{"formula": "tetragonal RuRhGa2", "sg": "P4/mmm, tetragonal", "xc": "r²SCAN+rVV10", "cell volume per atom [A^3/atom]": 13.4}
{"formula": "monoclinic ordered Sn0.875Ge0.125", "sg": "Cm, monoclinic", "case": "at a pressure of 4 GPa", "xc": "HSE06", "electronic density of states near the Fermi level (within about 0.2 eV) [states/eV per atom]": 0.023}
{"formula": "cubic V3Ru", "sg": "Pm-3n, cubic", "xc": "rMS-RPBEl", "cell volume per atom [A^3/atom]": 13.4}
{"formula": "SiGeC3", "sg": "Cm", "xc": "HSE06", "heat of formation [eV atom⁻¹]": 0.83}
{"formula": "rhombohedral Cd2Zn5Te7", "sg": "R3m, rhombohedral", "xc": "vdW-DF", "computed E_g (direct) [eV]": 1.010}
{"formula": "monoclinic InGeScTe3", "sg": "C2, monoclinic", "xc": "PBEsol", "cell volume per atom [A^3/atom]": 27.8}
{"formula": "rhombohedral ordered HgSe0.75Te0.25", "sg": "R-3m, rhombohedral", "xc": "HISS", "remark": "doubtful", "electronic density of states near the Fermi level (within about 0.2 eV) [states/eV per atom]": 0.361}
{"formula": "Mn5Fe", "sg": "P-62m", "xc": "OFR2", "electronic density of states near the Fermi level (within about 0.2 eV) [states/eV per atom]": 1.239}
{"formula": "tetragonal Rb2MnI4", "sg": "I4/mmm, tetragonal", "case": "-1.5% (001) biaxial strain", "xc": "r²SCAN+rVV10", "magnetic moment [μB/atom]": 0.00}
{"formula": "Sc2RhSn", "sg": "P4/mmm", "xc": "PBEsol", "directionally averaged resistivity–mean free path product [10⁻¹⁶ Ω m²]": 15.93, "(ρλ)_ab [10⁻¹⁶ Ω m²]": 16.51, "c-axis resistivity scaling figure of merit (ρ_0λ) [10⁻¹⁶ Ω m²]": 14.88, "Poisson's ratio (Voigt–Reuss–Hill average)": 0.352, "isotropic aggregate V_P [km/s]": 4.600, "shear sound speed (polycrystalline) [km/s]": 2.200}
{"formula": "LaScSe2", "sg": "R-3m", "xc": "MS-B86bl", "cell volume per atom [A^3/atom]": 24.2}
{"formula": "triclinic KB3S5", "sg": "P1, triclinic", "case": "-2.4% strain applied along the [010] axis", "xc": "PBEsol", "computed band gap [eV]": 2.38}
{"formula": "tetragonal YAgS2", "sg": "P-421m, tetragonal", "xc": "HSE06", "heat of formation [eV atom⁻¹]": -1.55}
{"formula": "NaCuSe", "sg": "Cmcm", "case": "at 6 GPa", "xc": "PBEsol", "remark": "without LO-TO splitting", "highest-frequency Γ mode without LO–TO splitting [cm-1]": 331}
{"formula": "cubic ErCu4Zn", "sg": "F-43m, cubic", "xc": "PET-OMat-S (machine-learned potential)", "lowest zone-center optical phonon frequency (negative if imaginary) [cm-1]": 107.8}
{"formula": "orthorhombic PtNO2F6", "sg": "Cmmm, orthorhombic", "case": "at a pressure of 6 GPa", "xc": "HSE06+D3(BJ)", "remark": "doubtful", "computed band gap [eV]": 1.34}
{"formula": "hcp Ru", "sg": "P63/mmc", "case": "-1% uniaxial strain along [1-100]", "xc": "EAM (force field)", "total energy per atom referenced to zero strain [meV/atom]": 1.949, "uniaxial stress (tension positive) [GPa]": -4.506}
{"formula": "rhombohedral Ca2PCl", "sg": "R-3m, rhombohedral", "xc": "PET-OMat-S (machine-learned potential)", "lowest zone-center optical phonon frequency (negative if imaginary) [cm-1]": 79.07, "lattice thermal conductivity at 300 K, averaged over x, y and z [W m⁻¹ K⁻¹]": 2.070, "300 K lattice thermal conductivity (LTC) transverse to the c axis [W m⁻¹ K⁻¹]": 2.452, "lattice thermal conductivity parallel to c (300 K) [W m⁻¹ K⁻¹]": 1.306, "lattice thermal conductivity (κ_xx + κ_yy + κ_zz)/3 at 300 K with one isotope per element [W m⁻¹ K⁻¹]": 2.097}
{"formula": "tetragonal magnesium tin nitride", "sg": "I-42d, tetragonal", "case": "+1% strain applied along the [100] axis", "experiment": "unstrained MgSnN2 (alloy, Fm-3m): band gap 2.3 eV", "xc": "DSH", "computed E_g (direct) [eV]": 2.426}
{"formula": "TiMo3S4Te4", "sg": "P3m1", "case": "+0.5% uniaxial strain along [11-20]", "xc": "rVV10", "remark": "without LO-TO splitting", "highest-frequency Γ mode without LO–TO splitting [cm-1]": 400}
{"formula": "cubic CaAg2La", "sg": "Fm-3m, cubic", "xc": "LDA", "cell volume per atom [A^3/atom]": 24.3}
{"formula": "Hf2TiTe6", "sg": "P-3m1", "xc": "r²SCAN-L", "remark": "doubtful: it includes the strain energy of another functional's geometry", "heat of formation [eV atom⁻¹]": -0.89}
{"formula": "Li2H6PtO6", "sg": "P-3", "case": "-1.5% biaxial strain in the (0001) plane", "xc": "GW (G0W0@HSE06)", "computed band gap [eV]": 6.12}
{"formula": "tetragonal TiZn", "sg": "P4/mmm, tetragonal", "xc": "HSE06", "computed band gap [eV]": 0.00}
{"formula": "tetragonal La2ScCu", "sg": "P4mm, tetragonal", "case": "in the unit cell of La2ScAg", "xc": "PBEsol", "electronic density of states near the Fermi level (within about 0.2 eV) [states/eV per atom]": 1.398, "average v_F [10⁵ m/s]": 2.642, "free-carrier plasma energy averaged over all directions [eV]": 3.843, "intraband plasma frequency ω_p (E ∥ ab) [eV]": 4.189, "ω_p ∥ c [eV]": 3.035, "directionally averaged resistivity–mean free path product [10⁻¹⁶ Ω m²]": 11.94}
{"formula": "rhombohedral Pt3Ag5", "sg": "R-3m, rhombohedral", "xc": "PBEsol", "electron-phonon resistivity at 300 K [micro-ohm cm]": 5.3}
{"formula": "tetragonal KBaSeBr", "sg": "P4/mmm, tetragonal", "case": "in the unit cell of KBaSeCl", "xc": "M06-2X", "computed band gap [eV]": 5.24}
{"formula": "CsRbO2Cl", "sg": "Cm", "xc": "BEEF-vdW", "cell volume per atom [A^3/atom]": 31.8}
{"formula": "tetragonal BeZnGe2As4", "sg": "I-4, tetragonal", "xc": "SevenNet-l3i5+D3(BJ) (machine-learned potential)", "heat of formation [eV atom⁻¹]": -0.14}
{"formula": "monoclinic Ba3SrBi2In2S10", "sg": "Cm, monoclinic", "xc": "PET-OMat-S+D3(BJ) (machine-learned potential)", "cell volume per atom [A^3/atom]": 26.4}
{"formula": "monoclinic TiF2Cl2", "sg": "P2/c, monoclinic", "case": "at a pressure of 4.5 GPa", "xc": "rVV10", "computed band gap [eV]": 2.38}
{"formula": "trigonal CaTlSbBr6", "sg": "P312, trigonal", "xc": "PBEsol", "directionally averaged hole effective mass (harmonic mean) [m₀]": 1.266, "polycrystalline shear modulus in the Voigt-Reuss-Hill approximation [GPa]": 5.08, "Young's modulus (Voigt–Reuss–Hill average) [GPa]": 13.68, "single-crystal elastic constant C11 [GPa]": 27.65, "single-crystal elastic constant C12 [GPa]": 16.98, "single-crystal elastic constant C13 [GPa]": 11.24}